GaCaH5 [P21, monoclinic] by DD-r2SCANH+SOC => theoretical Eg 4.29 eV
Pt4Pd3Si [I4/mmm], +3.38% shear strain between [110] and [001] by LDA => N(E) within ~0.2 eV of EF 1.000 states/eV per atom
ordered MgS0.5Te0.5 [R3m, rhombohedral], +4.5% [1-100]/[0001] shear strain by HSE06 => theoretical minimum direct band gap 2.308 eV
Rb3CsTeHI [Imm2, orthorhombic] by r2SCAN => conduction-band effective mass 0.46 m_e
CsHHfF6 [P1, triclinic] by PBEsol => static dielectric constant κ 8.2
scheelite-type ScVO4 [I41/a], +1.5% biaxial strain in the (001) plane by r2SCAN+rVV10 => cell volume per atom 10.5 Å³ per atom; vs experimental value: unstrained ScVO4 (I41/amd): volume = 11.79 Å³/atom (296 K, diffraction)
ordered KBa0.5Sr0.5I3 [C2/m, monoclinic] by r2SCAN => E_form -2.03 eV per atom
In4AuNi [P4/mmm, tetragonal] by LAK => N(E) within ~0.2 eV of EF 0.363 states/eV per atom
Sr2Zn4InGaGe2 [Amm2] by r2SCAN (remark: without LO-TO splitting) => highest optical phonon frequency at Γ 224 cm-1
ordered K2Si0.5Ge0.5P2 [I222, orthorhombic], [001] axis strained uniaxially by -2% by PBEsol => elastic strain energy 1.462 meV atom⁻¹, stress along the uniaxial loading direction (positive for tension) -0.877 GPa
CuCd [Pnma], on the lattice of PdCd by r2SCAN => average nearest-neighbor distance 2.729 Å, ⟨d⟩ from the Cu site to its 12 NNs 2.880 Å
Au5Mn [P-62m, hexagonal], at a pressure of 3 GPa by PBEsol => cell volume per atom 16.3 Å³ per atom